rhombohedral BTO (R3m), (0001) plane strained biaxially by -3% | PBE | mean atomic volume 13.0 Å³ per atom; vs measured: unstrained BaTiO3 (R3m): volume = 12.83 Å³/atom (diffraction)
periclase (magnesium oxide), (111) plane strained biaxially by -1.2% | RPBE | mean atomic volume 9.9 Å³ per atom; vs measured: unstrained MgO (Fm-3m): volume = 9.33 Å³/atom (298 K, diffraction)
ordered WS0.5Se1.5 (P3m1), (0001) plane strained biaxially by -0.75% | LDA | mean atomic volume 18.6 Å³ per atom
ordered Ge0.25Si0.75 (P3m1), at p = 1 GPa | SevenNet-l3i5 (machine-learned potential) | mean atomic volume 21.0 Å³ per atom
AlB5P6 (Amm2) | GFN1-xTB (tight binding) | mean atomic volume 17.6 Å³ per atom
AlSc3N (Pm-3m) | PBEsol | mean atomic volume 16.8 Å³ per atom
PdPtNa4C4 (P-3m1) | PET-OMat-S (machine-learned potential) | mean atomic volume 18.6 Å³ per atom
AlW4Nb2Ta (P4/mmm) | r2SCAN | mean atomic volume 16.6 Å³ per atom
RhV2O5 (Cmcm) | PBE+U | mean atomic volume 12.0 Å³ per atom
Al6WTi (Cmmm) | PBEsol | mean atomic volume 15.1 Å³ per atom
AlAgCo (P3m1) | EAM (force field) | mean atomic volume 14.9 Å³ per atom
ordered Sb2S1.5Te1.5 (C2/m) | r²SCAN+rVV10 | mean atomic volume 29.3 Å³ per atom